| Crystal | Space group | Method | Average volume per atom [Å³ per atom] | experiment |
|---|---|---|---|---|
| F2 K1 O8 Rb1 Se2 | P1, No. 1 | PBEsol | 17 | - |
| Bi1 In2 Sb1 | P4mm, No. 99 | MACE-MPA-0 (machine-learned potential) | 31 | - |
| Fe8 Ni1 Pd1 Pt2 | C2/m, No. 12 | PET-OMat-S (machine-learned potential) | 13 | - |
| Ca2AlGaAs2O2 | Cm | r2SCAN | 19 | - |
| Au3 Ni8 Pt8 Sc4 Zn1 | Fmm2, No. 42 | r2SCAN | 15 | - |
| Ag1 Pt2 | P2/m, No. 10 | PET-OMat-S (machine-learned potential) | 16 | - |
| Cr3 Mo2 V4 | Cm, No. 8 | PBEsol | 13 | - |
| As1 C1 Ti3 | Cmcm, No. 63 | r2SCAN | 14 | - |
| gallium tantalate | C2/m, No. 12 | PBEsol | 13 | - |
| Ga1 O3 Sc1 | R-3, No. 148 | MACE-MPA-0+D3(BJ) (machine-learned potential) | 11 | - |
| Ga8Al2N4As3P3 | Pm | PBEsol | 17 | - |
| Al4CO4 | Cmc21 | PBEsol | 13 | volume 12.46 Å³/atom (diffraction) |